Calculated properties

## GaAl2PAs2 in P3m1
TPSS results
calculated electronic band gap: 1.3 eV

## CoNiTi2O6 in R3, #146, under uniaxial strain of +2.4% in the [0001] direction
HSE03 results
remark: not the ground state
calculated electronic band gap: 3.3 eV

## Al3B5N8 in Pmm2, #25, under 8 GPa pressure
LDA results
calculated direct gap E_g,dir: 2.610 eV

## ordered Ge0.5Sn0.5O2 in F-43m, #216
PBE results
atomic volume: 25 Å^3/atom

## YAlSi2O7 in C2/m, #12
HSE06 results
calculated electronic band gap: 6.3 eV

## K2HF in P4/mmm, #123
WC results
hole effective mass m_h* harmonically averaged over directions: 1.180 m0

## double perovskite Ba2ZnOsO6
r2SCAN results
magnetic moment per atom: 0.2 μB/atom

## RhSi in P2_1/c, #14, under uniaxial strain of -3.6% in the [001] direction
PET-OMAD-S (machine-learned potential) results
atomic volume: 13 Å^3/atom
experiment: unstrained RhSi (P21/c): volume 13.04 Å³/atom (diffraction)

## ordered AlP0.5As0.5 in R3m, #160, under uniaxial strain of +1.5% in the [11-20] direction
PBEsol results
calculated direct gap E_g,dir: 1.910 eV

## Ga3InO6 in R3
GFN1-xTB (tight binding) results
K_0: 122 GPa

## InAuS3 in C2/c
PET-OMAD-S (machine-learned potential) results
atomic volume: 21 Å^3/atom

## ε-Ag3Sn in Pmmn, -0.75% biaxial strain in the (001) plane
PBE results
lattice constant a: 4.852 Å
b-axis length: 6.043 Å
lattice constant c: 5.279 Å
crystal density: 9.489 g/cm^3
mean nearest-neighbour distance: 2.981 Å
minimum first-shell coordination distance d_min of Sn: 2.995 Å
experiment: Ag3Sn (Pmmn): a = 4.78, b = 5.968, c = 5.184 Å (diffraction, on the paper's own axes); unstrained Ag3Sn (Pmmn): density 9.83 g/cm³ (aged filings)